How well do first-principles methods describe USi2 (I41/amd)?

Lattice constant c: calculated: PBE0 14.7 Å; B3LYP 15.05 Å; LAK 14.07 Å; HSE 14.66 Å; DFT-LDA 13.94 Å; r²SCANh 14.59 Å; BEEF-vdW 14.2 Å; r²SCAN+D3 14.33 Å; GGA-PBE 14.19 Å; optB86b-vdW 14.17 Å; r²SCAN+D4 14.36 Å; r²SCAN 14.08 Å; GGA-PBEsol 13.98 Å; AM05 13.94 Å | measured: 14.154 Å
Density: calculated: GGA-PBE 9.02 g/cm³; r²SCAN 8.71 g/cm³; GGA-PBEsol 9.435 g/cm³ | measured: 8.98 g/cm³ (α (θ), tetragonal)
Formation energy: calculated: revPBE+D3 -0.406 eV/atom; B3LYP -0.452 eV/atom; r²SCAN -0.416 eV/atom; PBE0 -0.626 eV/atom; RPBE -0.35 eV/atom; r²SCAN0 -0.799 eV/atom; GGA-PBE -0.34 eV/atom; r²SCAN+rVV10 -0.398 eV/atom; HSE06+D3 -0.543 eV/atom; HSE -0.596 eV/atom; GGA-PBEsol -0.307 eV/atom; r²SCAN+D3 -0.417 eV/atom; vdW-DF2 -0.21 eV/atom; DFT-LDA -0.265 eV/atom | measured: -131 kJ/mol, or -0.451 eV/atom (formation enthalpy, direct-reaction calorimetry); -129.7 kJ/mol, or -0.4481 eV/atom (formation enthalpy, tetragonal, 298 K); -128.1 kJ/mol, or -0.4425 eV/atom (formation enthalpy, tellurium reaction calorimetry)
Volume: calculated: optB88-vdW 18.35 Å³/atom; HSE 17.45 Å³/atom; MS2 17.15 Å³/atom; rVV10 18.38 Å³/atom; DFT-LDA 17.1 Å³/atom; r²SCAN 18.7 Å³/atom; r²SCAN+D4 18.48 Å³/atom; revTPSS 17.47 Å³/atom; vdW-DF2 19.94 Å³/atom; GGA-PBEsol 17.26 Å³/atom; vdW-DF3-opt2 17.84 Å³/atom; GGA-PBE 18.06 Å³/atom; r²SCANh 18.97 Å³/atom; PBE0 18.89 Å³/atom | measured: 18.14 Å³/atom (diffraction)
Lattice constant a: calculated: PBE+D3 3.857 Å; optB86b-vdW 3.89 Å; GGA-PBE 3.901 Å; optB88-vdW 3.927 Å; PBE0 3.927 Å; BLYP 3.998 Å; DFT-LDA 3.837 Å; HSE 3.933 Å; revPBE+D3 3.831 Å; r²SCAN 3.865 Å; GGA-PBEsol 3.849 Å; OFR2 3.934 Å; r²SCAN+rVV10 3.932 Å; vdW-DF3-opt2 3.887 Å | measured: 3.922 Å (diffraction); 3.98 Å (X-ray diffraction)